{"formula": "ZrC (zirconium(IV) carbide)", "sg": "R3m, #160", "case": "(11-20) surface plane, thickness t = 9.9 Å", "xc": "DFT-LDA", "work function [eV]": 2.51, "measured": "ZrC (phase not stated): work function 3.8 eV (apparent (Richardson) work function, fused sample, thermionic emission)"}
{"formula": "NaYZnN2", "sg": "I4mm, #107", "case": "(100) surface plane, thickness t = 3.5 Å", "xc": "DFT (PBE)", "work function [eV]": 2.01}
{"formula": "ordered Hf0.5Zr0.5SeTe", "case": "two-dimensional (2D) nanosheet", "xc": "DFT (PBEsol)", "work function [eV]": 4.87}
{"formula": "graphite (carbon)", "sg": "P63/mmc, #194", "case": "two-dimensional (2D) nanosheet, 5-layer", "xc": "optB88-vdW", "remark": "doubtful", "work function [eV]": 4.42, "measured": "C (P63/mmc): work function 4.8 eV (film, 7 layers, Kelvin probe force microscopy in ultra-high vacuum)"}
{"formula": "CaGa2", "sg": "P63/mmc, #194", "case": "(10-10) surface plane, thickness t = 15.7 Å", "xc": "DFT (PBE)", "work function [eV]": 4.40}
{"formula": "PdPtSTe", "sg": "R3m, #160", "case": "two-dimensional (2D) nanosheet, 2-layer", "xc": "r2SCAN meta-GGA", "remark": "doubtful", "work function [eV]": 5.73}
{"formula": "ZrTa2C3", "sg": "Immm, #71", "case": "(001) surface plane, thickness t = 14.5 Å", "xc": "AM05", "work function [eV]": 4.02}
{"formula": "As2SSe2", "case": "phosphorus substituting for sulfur (1-fold site) in a sheet, x_P = 25%", "xc": "AM05", "remark": "doubtful", "work function [eV]": 4.97}
{"formula": "W2Mo", "sg": "Fmmm, #69", "case": "(001) surface plane, thickness t = 6.7 Å", "xc": "DFT (PBE)", "work function [eV]": 4.86}
{"formula": "ZrTaC2", "sg": "P4/mmm, #123", "case": "(110) surface plane, thickness t = 9.2 Å", "xc": "DFT-LDA", "work function [eV]": 3.81}
{"formula": "TaAsP", "sg": "C2/m", "case": "(100) surface, 12.0 Å film", "xc": "DFT (PBE)", "work function [eV]": 4.67}
{"formula": "MoAl5", "sg": "P6322, #182", "case": "(10-10) surface plane, thickness t = 8.5 Å", "xc": "DFT-LDA", "work function [eV]": 4.27}
{"formula": "hcp La", "sg": "P63/mmc", "case": "(0001) surface, 14.9 Å film", "xc": "DFT (PBEsol)", "work function [eV]": 3.28, "measured": "La (phase not stated): work function 3.3 eV (thermionic)"}
{"formula": "LaCu2In", "case": "(110) film, about 7 Å thick, with Pd for the outermost In", "xc": "DFT (PBEsol)", "work function [eV]": 3.17}
{"formula": "Cu2SeBr", "sg": "R3m", "case": "(11-20) surface, 5.8 Å film", "xc": "rSCAN", "work function [eV]": 5.87}
{"formula": "CaSn", "sg": "Cmcm, #63", "case": "(010) surface plane, thickness t = 5.7 Å", "xc": "DFT (PBEsol)", "work function [eV]": 2.55}
{"formula": "HfZrIn2", "sg": "P21/m", "case": "(010) surface, 8.2 Å film", "xc": "DFT-LDA", "work function [eV]": 4.33}
{"formula": "Li3Cd", "sg": "Fm-3m, #225", "case": "(110) surface plane, thickness t = 7.0 Å", "xc": "DFT (PBEsol)", "work function [eV]": 3.49}
{"formula": "AgSe", "sg": "F-43m, #216", "case": "(110) surface plane, thickness t = 10.5 Å", "xc": "DFT (PBEsol)", "work function [eV]": 5.86}
{"formula": "TaSnS2Se2", "sg": "Pm", "case": "sheet, 1 layer", "xc": "DFT (PBE)", "remark": "doubtful", "work function [eV]": 5.38}
{"formula": "FeCoNi", "case": "(010) film, about 9 Å thick (on the ordered crystal's own axes)", "xc": "DFT (PBE)", "work function [eV]": 4.64}
{"formula": "Sc2Pt3Si2", "case": "(010)-oriented film, approximately 9 Å thick, with Zr on the outermost Sc sites", "xc": "DFT (PBE)", "work function [eV]": 4.07}
{"formula": "LaTiSi2", "sg": "Pmn21, #31", "case": "(100) surface plane, thickness t = 5.6 Å", "xc": "DFT (PBEsol)", "work function [eV]": 3.33}
{"formula": "D019 WIr3", "case": "(0001) surface plane, thickness t = 4.4 Å", "xc": "r2SCAN meta-GGA", "work function [eV]": 5.26}
{"formula": "CaMnBi2", "sg": "P4/nmm", "case": "(100) surface, 4.5 Å film", "xc": "r2SCAN meta-GGA", "remark": "not the ground state", "work function [eV]": 3.78}
{"formula": "AlNi", "case": "(110)-oriented film, approximately 10 Å thick, with W on the outermost Al sites", "xc": "DFT (PBE)", "work function [eV]": 4.70}
{"formula": "CaInAl2As", "sg": "P3m1", "case": "(11-20) surface, 8.8 Å film", "xc": "DFT (PBE)", "work function [eV]": 3.42}
{"formula": "FeNiB2", "sg": "Pmc21", "case": "(010) surface, 3.9 Å film", "xc": "r2SCAN meta-GGA", "remark": "doubtful", "work function [eV]": 5.32}
{"formula": "Na2Au", "sg": "I4/mcm", "case": "(101) surface, 11.0 Å film", "xc": "DFT-LDA", "work function [eV]": 3.04}
{"formula": "Rh (elemental rhodium)", "case": "(111)-oriented film, approximately 11 Å thick, with Ir on the outermost Rh sites", "xc": "DFT-LDA", "work function [eV]": 5.92}
{"formula": "η-AuSn4", "sg": "Ccce, #68", "case": "(010) surface plane, thickness t = 11.8 Å", "xc": "DFT (PBEsol)", "work function [eV]": 4.08}
{"formula": "Pb (elemental lead)", "case": "(001)-oriented film, approximately 7 Å thick, with Sb on the outermost Pb sites", "xc": "DFT (PBEsol)", "work function [eV]": 4.79}